r2SCAN gives Ca2Pd4In3 [Cmce] an atomic volume of 20.7 Å3/atom.
r2SCAN gives Ti2C [Fd-3m] an atomic volume of 13.4 Å3/atom.
r2SCAN+rVV10 predicts that Cd2PCl2 [P21/c] has an atomic volume of 23.8 Å3/atom. Measurements on Cd2PCl2 (P21/c) find a volume of 23.90 Å³/atom (diffraction).
r2SCAN+rVV10 predicts that Sc3ZrCu2 [P4/mmm] has an atomic volume of 19.0 Å3/atom.
r2SCAN predicts that AgCuZnSnTe4 [I-4] has an atomic volume of 30.3 Å3/atom.
r2SCAN predicts that Sr2La2MgZr3O12 [P1] has an atomic volume of 13.6 Å3/atom.
r2SCAN+rVV10 predicts that Tl3Pb4Bi [Pmna] has an atomic volume of 30.2 Å3/atom.
r2SCAN predicts that lithium chromate [Pmn21] has an atomic volume of 12.5 Å3/atom. Experiment gives Li2CrO4 (R-3) a volume of 12.68 Å³/atom (diffraction).
HSE06 predicts that double perovskite calcium magnesium tungstate has an atomic volume of 11.6 Å3/atom. In experiments on it, the volume is 11.60 Å³/atom (293 K, diffraction).
HSE06 gives Mg2Ge2AsP3 [C2] an atomic volume of 22.7 Å3/atom.
r2SCAN gives ThCo3B2 [P6/mmm] (spin polarization neglected) an atomic volume of 11.3 Å3/atom.
rev-vdW-DF2 predicts that β-gallium(II) sulfide [P63/mmc] has an atomic volume of 21.8 Å3/atom. In experiments on it, the volume is 21.57 Å³/atom (diffraction).